Computed values

Compound; Symmetry; System; expt.; Method; Remark; Result
MoAl4; I4/m; -; -; mBEEF; -; volume 15.0 Å³ per atom
Fe3Sn4; C2/m; at 4.5 GPa; -; r2SCAN meta-GGA; -; net magnetic moment 0.00 μB per atom
Sn4AlC2Se; P-6m2; -; -; DFT-LDA; -; density of states within about 0.2 eV of the Fermi level 0.319 states/eV per atom
n-butane (C4H10); -; at 3 GPa; -; DFT (PBEsol); doubtful; hole mass (harmonic mean over directions) 5.188 m_e
MgLaAgGa2; I-4m2; -; -; PET-MAD-S 1.6 (machine-learned potential); -; bulk modulus 67 GPa
Cl; Cmce; -; volume = 27.89 Å³/atom (55 K, diffraction); HSE06+D3; -; volume 31.5 Å³ per atom
TiTaNbCo; F-43m; -; -; r2SCAN meta-GGA; -; "density 10.34 g/cm³; mean distance to the nearest neighbour 2.707 Å; lattice constant a 6.253 Å; mean distance from the Nb site to its 8 nearest neighbours 2.707 Å"
rocksalt InN; Fm-3m; on the lattice of HfN; InN (rock-salt, Fm-3m): bulk modulus = 163 GPa (high-pressure phase, zero-pressure value, energy-dispersive XRD); r2SCAN meta-GGA; doubtful: two programs disagree under PBEsol; bulk modulus 287 GPa